Computed values

When K<sub>7</sub>LiPb<sub>8</sub>O<sub>12</sub> in P1, triclinic (carriers: holes) is calculated with HSE06 with spin-orbit coupling where it matters, averaged at 300 K, over all directions, the HSE06 mean hole effective mass m<sub>h</sub>* is 0.35 m_0. When CdZnBe<sub>2</sub>Te<sub>4</sub> in P2<sub>1</sub>, monoclinic is calculated with HSE06 with spin-orbit coupling where it matters, averaged at 300 K, over all directions, the HSE06 mean hole effective mass m<sub>h</sub>* is 0.45 m_0. We ran HSE06 with spin-orbit coupling where it matters, averaged at 300 K, over all directions on BaPbS<sub>2</sub> in R-3m, rhombohedral and found that its HSE06 mean hole effective mass m<sub>h</sub>* is 0.59 m_0. When Mg<sub>2</sub>ZnBeTe<sub>4</sub> in Pc, monoclinic (carriers: holes) is calculated with HSE06 with spin-orbit coupling where it matters, averaged at 300 K, over all directions, the HSE06 mean hole effective mass m<sub>h</sub>* is 0.70 m_0. We ran HSE06 with spin-orbit coupling where it matters, averaged at 300 K, over all directions on Ca<sub>3</sub>Be<sub>4</sub>P<sub>4</sub>F<sub>2</sub> in I4/mmm, tetragonal (carriers: holes) and found that its HSE06 mean hole effective mass m<sub>h</sub>* is 0.55 m_0. We ran HSE06 with spin-orbit coupling where it matters, averaged at 300 K, over all directions on Mg<sub>2</sub>SbI in I-42d, tetragonal and found that its HSE06 mean hole effective mass m<sub>h</sub>* is 2.71 m_0. We ran HSE06 with spin-orbit coupling where it matters, averaged at 300 K, over all directions on CaMg<sub>2</sub>AsP in P3m1, trigonal and found that its HSE06 mean hole effective mass m<sub>h</sub>* is 0.55 m_0. When monoclinic TlInS<sub>2</sub> (carriers: holes) is calculated with HSE06 with spin-orbit coupling where it matters, averaged at 300 K, over all directions, the HSE06 mean hole effective mass m<sub>h</sub>* is 0.42 m_0. We ran HSE06 with spin-orbit coupling where it matters, averaged at 300 K, over all directions on MgZnSi<sub>2</sub>As<sub>4</sub> in I-4, tetragonal and found that its HSE06 mean hole effective mass m<sub>h</sub>* is 0.39 m_0. When CdZn<sub>7</sub>Se<sub>8</sub> in F-43m, cubic is calculated with HSE06 with spin-orbit coupling where it matters, averaged at 300 K, over all directions, the HSE06 mean hole effective mass m<sub>h</sub>* is 0.71 m_0. When AgAl3As2S2 in Pmc21 (carriers: holes) is calculated with HSE06 with spin-orbit coupling where it matters, averaged at 300 K, over all directions, the HSE06 mean hole effective mass m<sub>h</sub>* is 0.50 m_0. We ran HSE06 with spin-orbit coupling where it matters, averaged at 300 K, over all directions on Mg6ZnAlSbTe7 in Pma2 (carriers: holes) and found that its HSE06 mean hole effective mass m<sub>h</sub>* is 0.57 m_0. When B1 PbS is calculated with HSE06 with spin-orbit coupling where it matters, averaged at 300 K, over all directions, the HSE06 mean hole effective mass m<sub>h</sub>* is 0.10 m_0. Experiment gives PbS (Fm-3m) a hole mass of 0.1 m_e (approximate). We ran HSE06 with spin-orbit coupling where it matters, averaged at 300 K, over all directions on Be<sub>3</sub>TeSe<sub>2</sub> in Imm2, orthorhombic and found that its HSE06 mean hole effective mass m<sub>h</sub>* is 0.38 m_0. We ran HSE06 with spin-orbit coupling where it matters, averaged at 300 K, over all directions on Mg<sub>9</sub>Sb<sub>2</sub>AsN<sub>3</sub> in P4/mmm, tetragonal and found that its HSE06 mean hole effective mass m<sub>h</sub>* is 0.37 m_0. We ran HSE06 with spin-orbit coupling where it matters, averaged at 300 K, over all directions on Be<sub>2</sub>Ga<sub>5</sub>P<sub>5</sub>Se<sub>2</sub> in R3m, rhombohedral and found that its HSE06 mean hole effective mass m<sub>h</sub>* is 0.74 m_0. We ran HSE06 with spin-orbit coupling where it matters, averaged at 300 K, over all directions on AgCuMgSiTe<sub>3</sub>Se in P1, triclinic and found that its HSE06 mean hole effective mass m<sub>h</sub>* is 0.47 m_0. When ZnP<sub>2</sub> in Pna2<sub>1</sub>, orthorhombic is calculated with HSE06 with spin-orbit coupling where it matters, averaged at 300 K, the HSE06 mean hole effective mass m<sub>h</sub>* is 0.54 m_0. In experiments on ZnP2 (P21/c), the hole mass is 4.27 m_e (along a, exciton reflectivity and transmission spectra). When BeAl<sub>2</sub>SiP<sub>4</sub> in I-4, tetragonal is calculated with HSE06 with spin-orbit coupling where it matters, averaged at 300 K, over all directions, the HSE06 mean hole effective mass m<sub>h</sub>* is 0.58 m_0. We ran HSE06 with spin-orbit coupling where it matters, averaged at 300 K, over all directions on LuAuO2 in R-3m and found that its HSE06 mean hole effective mass m<sub>h</sub>* is 0.68 m_0.